Simulation summary

WC predicts that cubic IrNbTaTi in No. 216 (ε_biax = -1.5% in the (001) plane) has a volume of 16 Å³/atom.

r2SCAN predicts that rhombohedral SnCdCl6 in No. 148 has a volume of 25 Å³/atom.

When V (Im-3m) is measured, the volume is 13.89 Å³/atom (diffraction). revTPSS predicts that V in Im-3m has a volume of 13 Å³/atom.

r2SCAN predicts that tetragonal Cr2MoNbC2 in No. 99 has a volume of 11 Å³/atom.